Calculated properties

nickeline (NiAs) (P6_3/mmc) by GGA-PBE => volume 14.5 Å³/atom [observed: volume 14.07 Å³/atom (diffraction)]
WMoSi4 (P2) by GGA-PBEsol => volume 13.3 Å³/atom
Co2NiSi6 (P-3m1) by MACE-MPA-0 (machine-learned potential) => volume 13.1 Å³/atom
CuGaW2O8 (P2), -2.4% uniaxial strain along [001] by PET-MAD-S 1.6 (machine-learned potential) => volume 10.6 Å³/atom
MgZn3O4 (Amm2), -3.6% uniaxial strain along [010] by rigid-ion Morse (force field) => volume 11.6 Å³/atom
Mo4GaSe8 (F-43m), +0.5% biaxial strain in the (111) plane by PET-OMat-S (machine-learned potential) => volume 21.0 Å³/atom [observed: unstrained Mo4GaSe8 (F-43m): volume 20.17 Å³/atom (100 K, diffraction)]
Fe3RhN (Pm-3m) by GGA-PBE (remark: doubtful) => volume 11.4 Å³/atom
PdNiGe (P6_3/mmc) by GGA-PBEsol => volume 13.3 Å³/atom
Sn2Ge3SiN8 (C2) by MACE-MPA-0+D3(BJ) (machine-learned potential) => volume 12.3 Å³/atom
Ti2W2IrCu3 (I4mm) by GGA-PBE => volume 14.6 Å³/atom
Sr4As2O (I4/mmm) by PET-OMAD-S (machine-learned potential) => volume 26.7 Å³/atom
GeSiCSn (Cm), +3% biaxial strain in the (001) plane by DFT-LDA => volume 18.2 Å³/atom
CoPtCu (P3m1), +4.5% biaxial strain in the (0001) plane by EAM (force field) => volume 13.0 Å³/atom
SnGeSi2O8 (Pmmm) by RPBE => volume 10.0 Å³/atom
RuCo6Ni (Pm), -0.75% uniaxial strain along [001] by GGA-PBEsol => volume 10.8 Å³/atom
TiAl2 (Fm-3m) by PET-OMat-S (machine-learned potential) => volume 19.9 Å³/atom [observed: TiAl2 (Cmmm): volume 16.09 Å³/atom (diffraction)]
orthorhombic ZnGeN2 (Pna2_1), -0.5% biaxial strain in the (100) plane by PET-OMat-S (machine-learned potential) => volume 11.7 Å³/atom [observed: unstrained ZnGeN2 (Pna21): volume 11.40 Å³/atom (diffraction)]
Cd8S2Se3Te3 (Pm) by GGA-PBEsol => volume 29.0 Å³/atom
Ta3NbTi2C6 (C2), at 10 GPa by GGA-PBE => volume 10.5 Å³/atom
Sb4P3I3 (Pm) by GGA-PBEsol => volume 28.9 Å³/atom
Sr2ZrSnO6 (I4/m), +0.75% biaxial strain in the (001) plane by GGA-PBEsol => volume 13.6 Å³/atom
Ta2Nb3N5 (R-3m) by PET-OMAD-S (machine-learned potential) => volume 10.5 Å³/atom
Ga7P6As (R3m) by GGA-PBE => volume 21.2 Å³/atom
NaSbTe2 (R-3m), +2.4% uniaxial strain along [0001] by CHGNet 0.3.0 (machine-learned potential) => volume 32.3 Å³/atom